DFT results

At the optB88-vdW level, α-OSn in P4/nmm (+1.5% isotropic strain within the (001) plane) shows a cell volume per atom of 19.9 Å³/atom. Experiment gives unstrained OSn (P4/nmm) a volume of 18.13 Å³/atom (296 K, diffraction).

At the DFT-PBE level, CsTe2O6 in Fd-3m shows a cell volume per atom of 16.4 Å³/atom. In experiments on it, the volume is 15.27 Å³/atom (233 K, diffraction).